First-principles data

r²SCAN+rVV10 gives the (112) surface of CsYTe4 [P4/nbm] (remark: may be polar) a surface energy of 0.5 J/m2.
r²SCAN+rVV10 gives α-Al<sub>4</sub>C<sub>4</sub>Si a volume of 11 Å³/atom. When it is measured, the volume is 11.20 Å³/atom (298 K, diffraction).